We ran r2SCAN meta-GGA on the La-Sc compound La13Sc3 (space group Amm2, no. 38) and found that its cell volume per atom is 35.7 Å^3/atom. When Cs3CaZn2F9 (space group P-3m1) is calculated with r2SCAN meta-GGA, the cell volume per atom is 16.0 Å^3/atom. When the Co-Ni compound Co3Ni (space group Pmmn, no. 59) is calculated with r2SCAN meta-GGA, the cell volume per atom is 10.6 Å^3/atom. We ran r2SCAN+rVV10 on BiSeAt (space group P3m1) and found that its cell volume per atom is 35.5 Å^3/atom. When CeScSi-type GdGeTi is calculated with r2SCAN meta-GGA, the cell volume per atom is 21.5 Å^3/atom. As measured, it has a volume of 21.43 Å³/atom (diffraction). We ran r2SCAN meta-GGA on the Ca-Ag-Ga compound CaAg6Ga2 (space group P4/mmm, no. 123) and found that its cell volume per atom is 18.9 Å^3/atom. When HoUSe4 (space group C2/m) is calculated with r2SCAN+rVV10, the cell volume per atom is 29.6 Å^3/atom. When BaAgGa2 (space group R-3m) is calculated with r2SCAN meta-GGA, the cell volume per atom is 26.1 Å^3/atom. We ran r2SCAN+rVV10 on C5H4O2 (space group Pna21, no. 33) and found that its cell volume per atom is 9.5 Å^3/atom. Experiment gives C5H4O2 (Pna21) a volume of 10.04 Å³/atom (150 K, diffraction). We ran r2SCAN meta-GGA on InGa6Al (space group Amm2) and found that its cell volume per atom is 19.0 Å^3/atom. We ran r2SCAN meta-GGA on the Nb-Mn-Rh compound NbMn2Rh3 (space group Cmmm, no. 65) and found that its cell volume per atom is 14.8 Å^3/atom. When the Ba-Au-In compound BaAu3In (space group Cmcm, no. 63) is calculated with r2SCAN meta-GGA, the cell volume per atom is 25.7 Å^3/atom. When strontium copper sulfide (Sr2CuS3) (space group Immm, no. 71) is calculated with r2SCAN meta-GGA, the cell volume per atom is 23.6 Å^3/atom. When CsRb2K3F6 (space group C2/m) is calculated with r2SCAN meta-GGA, the cell volume per atom is 21.3 Å^3/atom. We ran r2SCAN+rVV10 on barium silver selenide (BaAgSe2) (space group P4/nmm, no. 129) and found that its cell volume per atom is 26.2 Å^3/atom. We ran r2SCAN meta-GGA on manganese nickel germanide (MnNiGe) (space group P4/nmm, no. 129) and found that its cell volume per atom is 13.5 Å^3/atom.